Simulation summary

fergusonite YNbO$_4$; GGA-PBEsol; total (electronic + ionic) dielectric constant: 20.6
TaMnGe$_4$ (C2/m, #12), (100) surface plane, d$_{slab}$ = 4.1 Å; GGA-PBEsol; work function φ: 4.59 eV
Al2In2PAs2Sb (Cmmm); r2SCAN meta-GGA (remark: doubtful: the cell and its end members may not have kept one structure); ΔE$_{mix}$ vs. Cmmm In$_4$PAs$_2$Sb and Cmmm Al$_4$PAs$_2$Sb: 68.95 meV atom⁻¹
Y$_2$In$_2$Sc$_4$AlGa$_3$N$_{12}$ (C2, #5); GGA-PBE (remark: doubtful); average electron effective mass: 0.58 m0
Mg$_3$ZnIn$_2$ (P-62m, #189), neutral In vacancy, 36-site supercell; r2SCAN meta-GGA; mean outward relaxation of the nearest neighbours around the defect: -0.068 angstrom; maximum change in position of a host atom: 0.129 angstrom
Cu (Fm-3m); GGA-PBEsol; ν$_H$: 0.340; isotropic aggregate V$_P$: 5.121 km s⁻¹; isotropic aggregate V$_S$: 2.520 km s⁻¹; θ$_D$ from elastic constants: 374.8 K [measured: Poisson's ratio = 0.34 (polycrystal, 295 K), longitudinal speed of sound = 5.01 km/s (298 K), transverse speed of sound = 2.27 km/s (approximate), Debye temperature = 343 K (compiled low-temperature limit)]
InGaO$_3$ (R3c, #161); GGA-PBEsol; V/N: 11.1 Å3/atom [measured: InGaO3 (P63/mmc): volume = 11.42 Å³/atom (diffraction)]
TiWNi$_4$ (C2/m, #12); PET-OMat-S (machine-learned potential); lowest optical phonon frequency at Γ (imaginary shown as negative): 126.3 cm^-1
WMoGeSi$_3$ (P4mm, #99); GGA-PBEsol; V/N: 13.7 Å3/atom
Li$_4$NH (I4$_1$/a, #88), (001) surface plane, d$_{slab}$ = 12.3 Å; HSE06@PBE; calculated bandgap: 1.94 eV
Ti$_3$Ta$_3$Ru$_4$Cu$_2$ (P-3m1, #164), (10-10) surface plane, d$_{slab}$ = 11.4 Å; GGA-PBE; DOS near E$_F$ (about ±0.2 eV): 0.720 states/eV per atom
Y2Sc2InN5 (C2/m); r2SCAN+SOC (remark: doubtful: it includes the strain energy of another functional's geometry); formation energy per atom: -1.61 eV/atom
InCr$_3$O$_4$Cl$_4$ (Fmm2, #42), ultrathin sheet, 1 monolayer; rev-vdW-DF2; mean nearest-neighbor separation: 2.120 angstrom; vertical height h between the lowest and highest atoms: 5.244 angstrom; a: 6.598 angstrom; b-axis lattice constant: 7.769 angstrom
WMoO$_6$ (Amm2, #38); rev-vdW-DF2; formation energy per atom: -2.14 eV/atom
HfZrSe$_4$ (P2$_1$/m, #11), ultrathin sheet, layer count 2; DFT-LDA; ionization potential: 5.67 eV
theta-Al2O3 (C2/m), (100) surface, 11.6 Å film; PBE0@PBE; ionization potential: 8.71 eV
MgZnO2 (R-3m), neutral Zn vacancy, 28-atom cell; WC (remark: doubtful: the moment doesn't fit the electron count, so bands are partly filled on this k-mesh); total magnetization of the cell: 1.877 μB; largest on-site spin moment: 0.134 μB
delafossite PdCoO2 (R-3m), (11-20) surface, 7.0 Å film; PET-OMAD-S (machine-learned potential); specific surface energy: 1.71 J/m2
cotunnite-type BaCl$_2$, (010) surface plane, d$_{slab}$ = 9.4 Å; PET-MAD-S 1.6 (machine-learned potential); specific surface energy: 0.32 J/m2
Hf2ZrS6 (C2/m), sheet, 1 layer; DFT-LDA; ionization potential: 6.50 eV
MnSiSb$_2$ (P3m1, #156), (11-20) surface plane, d$_{slab}$ = 8.1 Å; DFT-LDA (remark: doubtful: it includes the strain energy of another functional's geometry); specific surface energy: 0.42 J/m2
CsKPtCl3Br3 (R3m), (11-20) surface, 11.2 Å film; GGA-PBE; ionization potential: 6.62 eV
YInSSe$_2$, ultrathin sheet; PW91 (remark: doubtful); CBM depth below vacuum: 5.27 eV
Sn$_9$Se$_{16}$Cl$_2$ (R3m, #160), far configuration; MACE-MPA-0+D3(BJ) (machine-learned potential); defect pairing energy (negative when pairing is favourable): 0.069 eV
Sn$_3$SiGe$_4$ (P-43m, #215); WC; DOS near E$_F$ (about ±0.4 eV): 0.075 states/eV per atom
SnSiO$_4$ (I4$_1$md, #109); rigid-ion Morse (force field); V/N: 10.2 Å3/atom
rock-salt LaP (Fm-3m), Ca substituting for La, 1 in 16; GGA-PBEsol; energy of substitution: 1.55 eV
Cd$_2$HgSTe$_2$ (Imm2, #44), (010) surface plane, d$_{slab}$ = 4.5 Å; HSE06@PBE; CBM depth below vacuum: 3.88 eV
Co$_3$B (Pnma, #62), (100) surface plane, d$_{slab}$ = 7.6 Å; GGA-PBEsol; DOS near E$_F$ (about ±0.2 eV): 0.997 states/eV per atom; spin polarization P close to the Fermi level: -60.69 %; largest on-site spin moment: 1.552 μB
Ge$_4$Se$_3$S, ultrathin sheet; GGA-PBEsol; CBM depth below vacuum: 3.50 eV
CoCu2 (Fm-3m), (110) surface, 9.8 Å film; GGA-PBE; mean nearest-neighbor separation: 2.372 angstrom; geometric slab thickness excluding atomic radii: 8.153 angstrom; shortest interatomic distance d$_{min}$: 2.348 angstrom
AlScGaN$_3$ (I4mm, #107), (110) surface plane, d$_{slab}$ = 4.3 Å; GGA-PBEsol; ionization potential: 4.17 eV